DFT results

Compound & Space group & System & Theory & Remark & Highest Γ-point phonon frequency [cm⁻¹] & lab value \\
\hline
Al$_6$TaTi & C2/m & - & PET-MAD-S 1.6 (machine-learned potential) & without LO-TO splitting & 352 & - \\
ordered Ge$_{0.125}$Si$_{0.875}$ & Cmm2 & external pressure of 4.5 GPa & Tersoff (force field) & without LO-TO splitting & 608 & - \\
C$_2$ScTa & P6$_3$/mmc & - & PET-OMat-S (machine-learned potential) & without LO-TO splitting & 617 & - \\
trigonal tellurium & P3$_1$21 & - & DFT-PBE & without LO-TO splitting & 138 & highest zone-centre phonon = 142 cm⁻¹ (crystalline tellurium, Raman scattering) \\
Al2PAs & P3m1 & +1.5% uniaxial strain along [11-20], other dimensions held & DFT-r2SCAN & without LO-TO splitting & 463 & - \\
ordered InP$_{0.5}$As$_{0.5}$ & P3m1 & - & DFT-r2SCAN & without LO-TO splitting & 328 & - \\
ordered Mg$_{0.5}$Zn$_{0.5}$O & R3m & -4.5% biaxial strain in (0001), no Poisson relaxation & DFT-PBE & without LO-TO splitting & 600 & - \\
Ta2SiGe & Pmm2 & +1% uniaxial strain along [010] & DFT-r2SCAN & without LO-TO splitting & 366 & - \\
trigonal iridium ditelluride & - & - & rVV10 & without LO-TO splitting & 157 & - \\
ordered Zr$_{0.5}$Hf$_{0.5}$O$_2$ & Pnc2 & cell parameters taken from ZrTiO$_4$ & DFT-PBEsol & without LO-TO splitting & 807 & - \\
B2 RuAl & Pm-3m & - & DFT (LDA) & without LO-TO splitting & 325 & - \\
gamma-silicon nitride & Fd-3m & - & DFT-PBEsol & without LO-TO splitting & 953 & Si3N4 (P63/m): highest zone-centre phonon = 1047 cm⁻¹ (Raman) \\
B3 aluminum phosphide & - & +2.4% biaxial strain in (110), no Poisson relaxation & DFT (LDA) & without LO-TO splitting & 418 & unstrained AlP (F-43m): zone-centre TO phonon = 440 cm⁻¹ (300 K) \\
C$_2$NbSi & P6$_3$mc & - & DFT-r2SCAN & without LO-TO splitting & 714 & - \\
cubic perovskite SZO & - & - & DFT-PBE & without LO-TO splitting & 539 & - \\
rock-salt TiN & Fm-3m & -1% uniaxial strain along [110] & GFN1-xTB (tight binding) & without LO-TO splitting & 298 & - \\
ordered In$_{0.75}$Ga$_{0.25}$Se$_{0.75}$S$_{0.25}$ & P3m1 & -0.8% biaxial strain parallel to (0001) & PBE+D3(BJ) & without LO-TO splitting & 282 & - \\
Ag$_2$Bi$_2$O$_3$S & Imm2 & - & MACE-MPA-0+D3(BJ) (machine-learned potential) & without LO-TO splitting & 389 & - \\
Ge$_2$P$_4$Si & P2$_1$/m & - & MACE-MPA-0 (machine-learned potential) & without LO-TO splitting & 452 & - \\
B2 AuZn & Pm-3m & at 8 GPa & PET-OMat-S (machine-learned potential) & without LO-TO splitting & 157 & - \\
CoPd$_3$Si$_4$ & P4mm & - & SevenNet-l3i5 (machine-learned potential) & without LO-TO splitting & 403 & - \\
CuO & P42/mmc & +1.5% biaxial strain in the (001) plane, other dimensions held & DFT-PBE & without LO-TO splitting & 509 & unstrained CuO (monoclinic (tenorite), C2/c): highest zone-centre phonon = 625 cm⁻¹ (powder, 300 K, Raman spectroscopy) \\
Cu$_{12}$SbSn$_3$ & Pmm2 & - & MACE-MPA-0 (machine-learned potential) & without LO-TO splitting & 190 & - \\
Co$_2$O$_6$PbTi & R3 & - & CHGNet 0.3.0 (machine-learned potential) & without LO-TO splitting & 488 & - \\